DFT results

HSE06 gives cubic As1 Au1 Ca1 Sr1 (F-43m) a formation energy per atom of -0.99 eV per atom.

HSE06 predicts that hexagonal Al1 C1 Ta1 Ti1 (P-6m2) (remark: doubtful: it includes the strain energy of another functional's geometry) has a formation energy per atom of -0.80 eV per atom.

optB86b-vdW predicts that monoclinic Cd1 Hg1 Se2 (Cm) has a formation energy per atom of -0.34 eV per atom.

PBEsol gives triclinic F6 Ge1 H1 Tl1 (P1) a formation energy per atom of -2.15 eV per atom.

SevenNet-0 (machine-learned potential) gives ZnSiN2 (I-42d) a formation energy per atom of -0.82 eV per atom.

rev-vdW-DF2 predicts that Ag2ZnGeTe4 (I-42m) has a formation energy per atom of -0.17 eV per atom.

r2SCAN predicts that Cd4SeTe3 (I-42m) has a formation energy per atom of -0.61 eV per atom.

optPBE-vdW predicts that GaSnSbTe4 (R3m) has a formation energy per atom of -0.18 eV per atom.

MACE-MPA-0 (machine-learned potential) predicts that orthorhombic C4 Mo1 Ta2 W1 (Pmm2) has a formation energy per atom of -0.20 eV per atom.

r2SCAN gives orthorhombic Ag1 La1 Pb1 Se1 Te2 (Cmcm) a formation energy per atom of -1.02 eV per atom.

MACE-MPA-0 (machine-learned potential) gives monoclinic Ag1 Na1 O2 (C2/m) a formation energy per atom of -0.81 eV per atom.

HSE06 predicts that tetragonal Ba1 Pd1 Si1 Zn2 (I4mm) has a formation energy per atom of -0.47 eV per atom.

r2SCAN+rVV10 gives ScNi (Pm-3m) a formation energy per atom of -0.48 eV per atom. Experimentally, ScNi (Pm-3m) has a formation enthalpy of -89.3 kJ/mol (give or take 0.024, by direct synthesis calorimetry).

r2SCAN+D4 predicts that orthorhombic Al1 In1 O4 Zn1 (Imma) has a formation energy per atom of -2.30 eV per atom.

HSE06 predicts that orthorhombic Ta2O5 (tantala) (Cmmm) (started as Cmmm) has a formation energy per atom of -2.94 eV per atom. Experimentally, Ta2O5 (phase not stated) has a formation enthalpy of -486 kcal/mol (298 K).

r2SCAN+SOC gives monoclinic Ag2 Mg1 S1 Se3 Sn1 (Cm) a formation energy per atom of -0.60 eV per atom.

PET-MAD-S 1.6 (machine-learned potential) predicts that orthorhombic La1 Pt1 Y1 Zn1 (Amm2) has a formation energy per atom of -0.85 eV per atom.

SevenNet-0 (machine-learned potential) gives ZrCuSi (P-6m2) a formation energy per atom of -0.63 eV per atom.

SCAN+rVV10 predicts that Bi4Te3O4 (Amm2) (remark: doubtful: it includes the strain energy of another functional's geometry) has a formation energy per atom of -0.68 eV per atom.

PBEsol gives rhombohedral V2C (divanadium carbide) (R-3m) a formation energy per atom of -0.46 eV per atom. When V2C (β, hexagonal, P63/mmc) is measured, the formation enthalpy is -147.4 kJ/mol (298 K).

r2SCAN+rVV10 gives monoclinic Ga2 Ge2 S1 Te1 (P2/m) a formation energy per atom of -0.39 eV per atom.

PBEsol gives BaAg2AuZn (I4mm) a formation energy per atom of -0.29 eV per atom.

HSE06 gives monoclinic Cd5 Mg1 Te6 (Pm) a formation energy per atom of -0.67 eV per atom.

LDA predicts that orthorhombic Al3 As1 N1 P1 (Imm2) (remark: doubtful: it includes the strain energy of another functional's geometry) has a formation energy per atom of -0.73 eV per atom.